Q: What does r²SCAN give for tetragonal CdCrRh4Ga2 (space group No. 123) (remark: doubtful: the average over energy may be far from the value at the Fermi level itself, and can even change the other way)?
A: The DOS near E_F (about ±0.4 eV) is 0.430 states/eV per atom.

Q: What does HSE give for monoclinic Mg3CdHf4Co6 (space group No. 6)?
A: The DOS near E_F (about ±0.4 eV) is 0.554 states/eV per atom.

Task: estimate the GGA-PBEsol result for tetragonal ZrMn2Pd9 (space group No. 123) (-1.2% [100] uniaxial strain).
Answer: DOS near E_F (about ±0.4 eV) 0.741 states/eV per atom, spin polarisation in the vicinity of the Fermi level 11.71 %, maximum site-projected spin moment 3.814 Bohr magnetons, strain-induced change in total energy 0.854 meV atom⁻¹ and applied uniaxial stress (σ > 0 for tension) -1.551 GPa

Task: estimate the r²SCAN result for CaMg5ZnCu (space group C2).
Answer: DOS near E_F (about ±0.4 eV) 0.436 states/eV per atom

Task: estimate the r2SCAN+SOC result for tetragonal CuAuLi8 (space group No. 88) (under biaxial strain of -0.5% in the (001) plane).
Answer: DOS near E_F (about ±0.4 eV) 0.337 states/eV per atom

Task: estimate the LDA result for tetragonal Mn2Ga5 (space group No. 127) (under an applied pressure of 3 GPa).
Answer: DOS near E_F (about ±0.4 eV) 0.510 states/eV per atom, spin polarisation in the vicinity of the Fermi level -19.08 % and maximum site-projected spin moment 1.892 Bohr magnetons
In experiments on Mn2Ga5 (P4/mbm) at ambient pressure, the ordered moment is 1.777 μB (for Mn, neutron diffraction).

Q: What does GGA-PBEsol give for tetragonal TiRh4Zn2Ge (space group No. 123) (P4/mmm-ordered, unlike-pair fraction 33%)?
A: The DOS near E_F (about ±0.4 eV) is 0.332 states/eV per atom and the E_rel (reference: P4/mmm ordering, 100% unlike pairs) is -12.62 meV atom⁻¹.

Q: What does LDA give for tetragonal LiNbIrAl (space group No. 111) (under biaxial strain of +1.6% in the (100) plane)?
A: The DOS near E_F (about ±0.4 eV) is 0.278 states/eV per atom.